Q: What does HSEsol give for cubic boron arsenide?
A: The theoretical bandgap is 1.80 eV.
In the lab, BAs (F-43m) shows a band gap of 1.83 eV (zincblende, single crystal, UV-Vis transmission).

Task: estimate the HSE06@PBE result for ZrHfS4 in P-4m2.
Answer: theoretical bandgap 1.83 eV

Task: estimate the WC result for ordered Ga0.5Al0.5Sb in P-4m2, no. 115.
Answer: theoretical bandgap 0.38 eV

Q: What does HSE03 give for germanium telluride (GeTe) in P6_3mc, no. 186?
A: The theoretical bandgap is 0.67 eV.
Measurements on GeTe (R3m) find an optical gap of 0.8 eV (crystalline, approximate absorption edge, probably Burstein-shifted above the true gap).

Q: What does GLLB-SC give for Sn2KRbO3 in R-3m, no. 166 (biaxially strained by +1% in the (0001) plane, cell otherwise fixed)?
A: The theoretical bandgap is 2.33 eV.

Q: What does PW91 give for SnGe2Te3 in P-3m1 (+3% uniaxial strain along [11-20])?
A: The theoretical bandgap is 0.00 eV.

Q: What does PBEsol give for ordered NiPdGe0.5Si1.5 in Pm, no. 6?
A: The theoretical bandgap is 0.00 eV.

Task: estimate the HSE06@PBE result for thallium arsenic selenide (Tl3AsSe3) in R3m, no. 160 (external pressure of 1 GPa).
Answer: theoretical bandgap 0.96 eV
Experimentally, Tl3AsSe3 (R3m) at ambient pressure has a band gap of 1.3 eV.

Q: What does LDA give for RuCo in Pm-3m?
A: The theoretical bandgap is 0.00 eV.

Q: What does BLYP give for AgSrSCl in P4/nmm, no. 129?
A: The theoretical bandgap is 1.38 eV.

Task: estimate the r2SCAN result for Al2YLaO6 in Imm2, no. 44.
Answer: theoretical bandgap 4.67 eV

Task: estimate the PBE result for CdB2HfO6 in R-3, no. 148 (external pressure of 4.5 GPa).
Answer: theoretical bandgap 4.26 eV

Q: What does mBJ give for ZnCdMgS3 in P3m1, no. 156?
A: The theoretical bandgap is 2.20 eV.

Task: estimate the HSE06+D3(BJ) result for ordered In0.5Al0.5N in P3m1, no. 156.
Answer: theoretical bandgap 1.72 eV
Experiment gives In0.5Al0.5N (alloy, wurtzite, P63mc) an optical gap of 2.56 eV (film, sputtered on sapphire, degenerate n-type 10^20-10^21 cm-3, Burstein-Moss shifted).

Q: What does PBE0@PBE give for zinc-blende GaN in F-43m (+1.5% uniaxial strain along [001])?
A: The theoretical bandgap is 3.32 eV.
As measured, unstrained GaN (sphalerite, F-43m) has a band gap of 3.27 eV.

Q: What does PBEsol give for an atomically thin sheet of ordered BiSbSe0.5STe1.5?
A: The theoretical bandgap is 0.63 eV.

Task: estimate the r2SCAN result for Co5PtSi3 in Amm2, no. 38.
Answer: theoretical bandgap 0.00 eV

Q: What does HSE06@PBE give for CaCl2-type calcium bromide in Pnnm, no. 58 (+1% [010] uniaxial strain)?
A: The theoretical bandgap is 5.94 eV.

Q: What does GW (G0W0 from LDA) give for antifluorite rubidium selenide (external pressure of 4 GPa)?
A: The theoretical bandgap is 3.43 eV.

Task: estimate the PBEsol result for Ti3Ag in Pm-3m (-1% biaxial strain in the (001) plane).
Answer: theoretical bandgap 0.00 eV

Q: What does HSE06@PBE give for willemite-II Si3N4 in I-43d (+3.38% shear strain between [001] and [110])?
A: The theoretical bandgap is 5.28 eV.
As measured, unstrained Si3N4 (cubic spinel, Fd-3m) has a band gap of 4.8 eV (powder, soft X-ray absorption and emission spectroscopy).

Task: estimate the PBE+D3(BJ) result for HfPtS4 in P2/m.
Answer: theoretical bandgap 0.67 eV

Q: What does PBEsol give for AlSc3YN5 in Cm, no. 8 (remark: doubtful: the gap is so narrow that the bands may be crossed or inverted)?
A: The theoretical bandgap is 0.14 eV.

Task: estimate the HSE06@PBE result for ordered In0.5Ga0.5As0.5P0.5 in Pmn2_1, no. 31.
Answer: theoretical bandgap 1.25 eV